orthorhombic Si2GeO6 in C222, #21, +3% biaxial strain in (001), no Poisson relaxation | GGA-PBE | average in-plane stress (tensile positive) 6.873 GPa
TiMoN2 in P-3m1, P-3m1 order with 25% unlike pairs | GGA-PBEsol | mean atomic volume 9.6 Å^3/atom
rhombohedral CdZnGe2O6 in R3, #146 | WC (remark: doubtful) | harmonic mean of the directional hole effective masses 2.366 m₀
InGa2P3 in Cmc21, +1% uniaxial strain along [100] | HSE06@PBE | calculated band gap 1.80 eV
NbWTe4, freestanding sheet | r²SCAN | softest optical mode frequency at q = 0 (negative if unstable) 71.63 cm⁻¹
tetragonal PdNiZn2 in P4/mmm, #123 | r²SCAN | calculated band gap 0.00 eV
rhombohedral KBiO2 in R-3m, #166 | MACE-MPA-0 (machine-learned potential) | mean atomic volume 18.2 Å^3/atom [observed: KBiO2 (C2/c): volume 18.92 Å³/atom (diffraction)]
2H-WSe2, biaxial ε∥ = -2.4%, (0001) plane | PBE+D3(BJ) (remark: without LO-TO splitting) | top zone-centre optical mode 311 cm⁻¹ [observed: unstrained WSe2 (P63/mmc): highest zone-centre phonon 310 cm⁻¹ (resonant Raman scattering)]